Q: What does mBEEF give for orthorhombic Mo2CuRh (#25)?
A: The electronic density of states near the Fermi level (within about 0.2 eV) is 0.679 states/eV per atom and the average band velocity magnitude at EF is 4.091 10⁵ m/s.

Q: What does r2SCAN give for trigonal YAl2Ge2 (#164)?
A: The formation energy is -0.49 eV atom⁻¹.

Q: What does HSE06 give for orthorhombic Hg3ZnS2Se2 (#35)?
A: The calculated electronic band gap is 0.64 eV.

Q: What does HSE06 give for NaGaSiO4 (I-4)?
A: The electron effective mass is 0.46 m₀.

Task: estimate the HSE06 result for tetragonal TaRhNi2 (#119).
Answer: electronic density of states near the Fermi level (within about 0.2 eV) 0.408 states/eV per atom and average band velocity magnitude at EF 5.270 10⁵ m/s

Task: estimate the PBEsol+D3 result for As2Se3 (P-3m1) (at 4 GPa) (remark: doubtful: the gap is so narrow that the bands may be crossed or inverted).
Answer: calculated lowest direct band-gap energy E_dir 0.068 eV
As measured, As2Se3 (phase not stated) at ambient pressure has a smallest direct gap of 2.2 eV (single crystal, optical absorption and photoconduction).

Task: estimate the HSE06 result for TaAuZn2 (Fm-3m).
Answer: electronic density of states near the Fermi level (within about 0.2 eV) 0.480 states/eV per atom and average band velocity magnitude at EF 4.330 10⁵ m/s

Task: estimate the r2SCAN+D4 result for tetragonal ZnCdO2 (#123).
Answer: cell volume per atom 11.6 Å³/atom

Task: estimate the PBEsol result for monoclinic InGaAl2P3As (#8).
Answer: Γ-point frequency of the computational cell's topmost phonon branch 416.9 cm^-1 and mixing energy relative to In2Al2P3As and Ga2Al2P3As in the Fmm2 structure -1.378 meV per atom

Q: What does HSE06 give for La2RuSe (R-3m) (remark: doubtful)?
A: The average band velocity magnitude at EF is 1.881 10⁵ m/s.

Q: What does r2SCAN give for rhombohedral Al5P2As2Sb (#160)?
A: The lattice parameter a is 4.024 Å, the lattice constant c is 49.44 Å, the mass density is 3.365 g/cm3, the nearest-neighbor distance averaged over all atoms is 2.430 Å, the minimum distance from As to its nearest neighbors is 2.458 Å and the longest As–X distance (X = first-shell neighbor) is 2.463 Å.

Q: What does TPSSh give for monoclinic Mg2SnSiO6 (#12) (remark: doubtful: it includes the strain energy of another functional's geometry)?
A: The mixing energy relative to MgSiO3 and MgSnO3 in the Cmcm structure is 51.33 meV per atom.

Q: What does HSE03 give for MoWPt8 (P4/m)?
A: The cell volume per atom is 15.1 Å³/atom.

Task: estimate the HSE06 result for tetragonal ZrTi2VGe2 (#99).
Answer: calculated electronic band gap 0.00 eV

Q: What does r2SCAN give for 3C-SiC (#216) (+0.5% biaxial strain in the (110) plane)?
A: The cell volume per atom is 10.4 Å³/atom.
Measurements on unstrained SiC (F-43m) find a volume of 10.35 Å³/atom (diffraction).

Task: estimate the SevenNet-0 (machine-learned potential) result for MnW3V8 (P-4m2).
Answer: polycrystalline transverse sound velocity 1.735 km s⁻¹ and θD^el 243.8 K

Task: estimate the HSE06 result for Sc3ZnGa2 (P4/mmm).
Answer: B0 82 GPa

Task: estimate the PBEsol result for Ag2CaSnCl6 (R3).
Answer: elastic stiffness c33 43.58 GPa, elastic stiffness c44 8.02 GPa, Poisson's ratio (Hill) 0.423, longitudinal wave velocity of the polycrystalline aggregate 3.501 km s⁻¹, polycrystalline transverse sound velocity 1.276 km s⁻¹ and θD^el 146.6 K

Task: estimate the PBEsol result for orthorhombic PtNi5 (#65) (on the lattice of CoNi5).
Answer: magnetization M 0.55 Bohr magnetons per atom

Task: estimate the r2SCAN result for Pb2SnSe2Te (P-3m1) (+4.5% biaxial strain in the (10-10) plane, other dimensions held).
Answer: nearest-neighbor distance averaged over all atoms 3.135 Å, minimum distance from Te to its nearest neighbors 3.299 Å and longest Te–X distance (X = first-shell neighbor) 3.339 Å

Q: What does PBEsol give for monoclinic Ca3MgPAsI2 (#6)?
A: The mean high-frequency relative permittivity is 6.549 and the static refractive index n(0) averaged over directions is 2.559.

Task: estimate the r2SCAN result for tetragonal Rh2PdAuNi4Ge4 (#107) (remark: without LO-TO splitting).
Answer: highest optical phonon frequency at Γ 310 cm^-1

Q: What does HSE06 give for CaTiF6 (Fm-3m) (+2% uniaxial strain along [110], other dimensions held)?
A: The calculated electronic band gap is 6.99 eV.

Task: estimate the r2SCAN result for tetragonal SnSiGe2 (#115) (at 1 GPa).
Answer: lattice parameter a 4.091 Å, lattice constant c 5.829 Å, mass density 4.971 g/cm3, nearest-neighbor distance averaged over all atoms 2.473 Å, minimum distance from Ge to its nearest neighbors 2.432 Å and longest Ge–X distance (X = first-shell neighbor) 2.596 Å

Q: What does r2SCAN+SOC give for tetragonal NbPt4 (#87)?
A: The cell volume per atom is 15.6 Å³/atom.

Q: What does PBEsol give for tetragonal InAl2NP2 (#119) (+0.75% shear strain between [100] and [001])?
A: The strain-induced change in total energy is 0.159 meV per atom and the tangential stress is 0.386 GPa.

Q: What does PBEsol give for monoclinic CdSnGeZnSe4 (#6)?
A: The lowest zone-centre optic mode frequency (negative when imaginary) is 42.59 cm^-1.

Q: What does PET-OMAD-S+D3(BJ) (machine-learned potential) give for rhombohedral Ba4MgSe5 (#166)?
A: The formation energy is -1.85 eV atom⁻¹.

Task: estimate the LDA result for La4Pt4SbAs3 (Imm2).
Answer: calculated electronic band gap 0.00 eV

Q: What does MS2 give for hcp Ir (P63/mmc)?
A: The calculated electronic band gap is 0.00 eV.
Experimentally, Ir (fcc, Fm-3m) has a band gap of 0 eV (a metal, no gap).

Task: estimate the rigid-ion Morse (force field) result for trigonal Sr3Ti2SnO9 (#164).
Answer: elastic stiffness c44 85.93 GPa, Poisson's ratio (Hill) 0.260, longitudinal wave velocity of the polycrystalline aggregate 7.250 km s⁻¹, polycrystalline transverse sound velocity 4.132 km s⁻¹ and θD^el 588.9 K

Task: estimate the DD-PBE0 result for orthorhombic BaS2 (#71) (+1.2% biaxial strain in the (010) plane).
Answer: calculated lowest direct band-gap energy E_dir 2.939 eV